Simulation summary

With DFT-PBE, we obtain for a (112̄0)-oriented surface of PtAu (space group #187) (9.7 Å thick film) (remark: doubtful: it includes the strain energy of another functional's geometry) an E_surf of 1.27 J/m².
Calculations on a (112̄0)-oriented surface of TiCrC₂ (space group #166) (8.8 Å thick film) with DFT-PBEsol (remark: doubtful) yield an average nearest-neighbor distance of 1.980 angstrom, an extent of the slab's atomic coordinates along the surface normal of 7.487 angstrom and a shortest interatomic distance of 1.858 angstrom.
With HSEsol, we obtain for B1 ScP a theoretical E_g of 0.00 eV. Measurements on ScP (Fm-3m) find a band gap of 1.1 eV.
Calculations on Al₃NP₂ (space group #156) with DFT-PBEsol yield an a-axis length of 3.604 angstrom, a c lattice constant of 8.978 angstrom, a theoretical density of 2.579 g/cm³, an average nearest-neighbor distance of 2.131 angstrom and a shortest interatomic distance of 1.895 angstrom.
With SCAN, we obtain for a (111) film of NiTi2 (about 10 Å thick, with W for the outermost Ti) an electron work function of 4.79 eV.
With DFT-r2SCAN, we obtain for a (112̄0)-oriented surface of K₄ZnP₂ (space group #166) (11.2 Å thick film) an E_surf of 0.33 J/m².
Calculations on Li₃AlGa₂O₆ (space group #12) with PBE+D3 yield an effective mass of electrons of 0.22 m_0.
Calculations on WC-type MoN (space group P-6m2) with DFT-r2SCAN yield a cell volume per atom of 10.1 Å³/atom. Experiment gives MoN (P63mc) a volume of 10.01 Å³/atom (diffraction).
Calculations on a neutral Nb vacancy in TaNbO5 (space group Pm) (28-atom cell, from the pure elements) with DFT (LDA) yield an E_f of 16.24 eV.
Calculations on a neutral Se monovacancy (V_Se) in ordered AlTe₀.₅Se₀.₅ (space group #160) (28-atom host supercell, chemical potentials taken from the elemental phases) with PBE+D3(BJ) yield an E_f of 3.72 eV.
Calculations on TaNbC (space group #156) with DFT-PBEsol (remark: doubtful) yield a mean Fermi speed of 3.191 10⁵ m/s.
Calculations on a neutral Sn antisite on the Se site (Sn_Se) (next to 1 Sn and 2 Ti) in a sheet of Ti₃SnSe₈ (cell size N_atoms = 36) with DFT-PBE (remark: doubtful) yield an electron work function of 5.09 eV.
With DFT-PBE, we obtain for δ′-NbN (space group P63/mmc) an a-axis length of 2.983 angstrom, a c lattice constant of 5.570 angstrom, a theoretical density of 8.272 g/cm³, an average nearest-neighbor distance of 2.215 angstrom and a shortest interatomic distance of 2.215 angstrom. When it is measured, a = 2.968, c = 5.535 Å (δ', anti-NiAs type, nominal formula, NbNx). When NbN (δ, cubic, B1 (rock-salt), Fm-3m) is measured, the density is 8.47 g/cm³ (calculated from X-ray lattice constants).
With HSE06@PBE, we obtain for a (010)-oriented surface of Ga₃AlPAs₃ (space group #8) (6.0 Å thick film) an electron affinity χ of 4.67 eV.
With DFT-PBEsol, we obtain for a neutral Mn monovacancy (V_Mn) in a sheet of H₂MnO₂ (cell size N_atoms = 35) (remark: not the ground state; doubtful) a largest local magnetic moment (spin contribution) of 4.479 μ_B.
Calculations on SnZnSe₂ (space group #160) with PBE0@PBE yield a theoretical E_g (direct) of 1.345 eV.
With DFT-PBE, we obtain for Ni substituting for Li in chalcopyrite LiInTe2 (space group I-42d) (1 in 8) a total magnetic moment per cell of 1 μ_B and a largest local magnetic moment (spin contribution) of 0.771 μ_B.
Calculations on VSi₃C₄ (space group #156) with BLYP yield a mean density of states in a window of roughly ±0.4 eV centred on E_F of 0.266 states/eV per atom, a DOS spin polarization near E_F of 13.62 % and a largest local magnetic moment (spin contribution) of 0.525 μ_B.
With WC, we obtain for Hf₂ZrC₃ (space group #164) (remark: doubtful: it includes the strain energy of another functional's geometry) a formation energy per atom of -1.05 eV per atom.
Calculations on a (112̄0)-oriented surface of ZnSiN₂ (space group #156) (4.6 Å thick film) with DFT-PBEsol yield a valence band maximum below the vacuum level of 5.62 eV.
Calculations on the (11-20) surface of GaAlN2 (space group P3m1) (4.7 Å film) with DFT (LDA) yield a valence band maximum below the vacuum level of 5.71 eV.
Calculations on a neutral S monovacancy (V_S) in ordered CdS₀.₅Se₀.₅ (space group #156) (36-atom host supercell, chemical potentials taken from the elemental phases) with PET-MAD-S 1.6 (machine-learned potential) yield an E_f of 3.01 eV.
With WC, we obtain for a 2D sheet of CrIBr₂ a valence band maximum below the vacuum level of 5.91 eV.
With DFT-PBE, we obtain for a (010)-oriented surface of Ta₂O₅ (space group #59) (13.1 Å thick film) a theoretical E_g (direct) of 2.026 eV. Measurements on bulk Ta2O5 (Amm2) find a band gap of 4.0 eV (powder, diffuse reflectance).
With DFT-PBEsol, we obtain for Ge-site Si (Si_Ge) in MgY₂Ge₂ (space group #127) (25% Si substitution) an a-axis length of 7.180 angstrom, a c lattice constant of 4.185 angstrom, an avg. dopant–NN distance of 2.460 angstrom and a volumetric strain based on volume per atom of -0.745 %.
With optB88-vdW, we obtain for a sheet of Mo2SSe3 (space group Cm) (2 layers) a m_h* (harmonic average over directions) of 1.215 m_0.
With AM05, we obtain for Mg₃NF₃ (space group #221) a theoretical largest eigenvalue gap in the neighborhood of the Fermi level of 3.821 eV and a theoretical gap between the highest occupied and lowest unoccupied levels of 3.821 eV.
Calculations on a neutral Th self-interstitial (Thᵢ) in ThRhSi₃ (space group #107) (25-atom host supercell, chemical potentials taken from the elemental phases) with MACE-MPA-0 (machine-learned potential) yield an E_f of 6.49 eV.
Calculations on neutral H in an interstitial position (Hᵢ) in TiCoNiSi₆ (space group #156) (36-atom host supercell, chemical potentials taken from the elemental phases) with DFT-PBE yield an E_f of 0.46 eV.
Calculations on CdHgS2 (space group P3m1) with DFT-PBE yield an a-axis length of 4.219 angstrom, a c lattice constant of 6.866 angstrom, a theoretical density of 5.916 g/cm³, an average nearest-neighbor distance of 2.576 angstrom and a shortest interatomic distance of 2.569 angstrom.
Calculations on NbNi₂In (space group #123) with DFT-PBEsol yield a formation energy per atom of -0.16 eV per atom.
Calculations on Ge-site Al (Al_Ge) (4-fold site) in GeSi₂N₄ (space group #160) (site fraction 1/4) with DFT (LDA) yield a substitution energy E_sub of -0.61 eV.